{"compound": "BiSnO₂Br", "space_group": "I4mm, no. 107", "method": "r²SCAN+rVV10", "bulk modulus B0 [GPa]": 44}
{"compound": "ZnSiF6", "space_group": "R-3", "method": "r²SCAN+rVV10", "bulk modulus B0 [GPa]": 48}
{"compound": "Y₇Rh₂Te₂", "space_group": "Imm2, no. 44", "method": "r2SCAN meta-GGA", "bulk modulus B0 [GPa]": 65}
{"compound": "Ni8ZnSi2", "space_group": "C2/m", "method": "r2SCAN meta-GGA", "bulk modulus B0 [GPa]": 200}
{"compound": "HgInAsSe", "space_group": "R3m, no. 160", "method": "r2SCAN meta-GGA", "bulk modulus B0 [GPa]": 53}
{"compound": "hübnerite (MnWO₄)", "method": "r2SCAN meta-GGA", "bulk modulus B0 [GPa]": 139, "experimental value": "bulk modulus = 131 GPa (single crystal, high-pressure single-crystal diffraction of Macavei and Schulz)"}
{"compound": "ScCuIn₂", "space_group": "I4/mmm, no. 139", "method": "r2SCAN meta-GGA", "bulk modulus B0 [GPa]": 81}
{"compound": "Mn₅Ga₃", "space_group": "Cmmm, no. 65", "method": "r2SCAN meta-GGA", "bulk modulus B0 [GPa]": 79}
{"compound": "Rb₂Al₂Sb₃", "space_group": "Pbca, no. 61", "method": "r²SCAN+rVV10", "bulk modulus B0 [GPa]": 23}
{"compound": "Fe2TiO5", "space_group": "Cmcm", "method": "r²SCAN+U", "bulk modulus B0 [GPa]": 189}
{"compound": "Co4GaSe8", "space_group": "F-43m", "method": "r2SCAN meta-GGA", "bulk modulus B0 [GPa]": 71}
{"compound": "Co₂Si", "space_group": "P6̄2m, no. 189", "method": "r2SCAN meta-GGA", "bulk modulus B0 [GPa]": 220}
{"compound": "Ni₂FeSe₄", "space_group": "C2/m, no. 12", "method": "r2SCAN meta-GGA", "bulk modulus B0 [GPa]": 68}
{"compound": "Ba₃CdGa", "space_group": "Cmcm, no. 63", "method": "r²SCAN+rVV10", "bulk modulus B0 [GPa]": 15}
{"compound": "corundum-type Mg₄Nb₂O₉", "method": "r2SCAN meta-GGA", "bulk modulus B0 [GPa]": 160}
{"compound": "Fe7Co4Ga", "space_group": "P-1", "method": "r2SCAN meta-GGA", "bulk modulus B0 [GPa]": 183}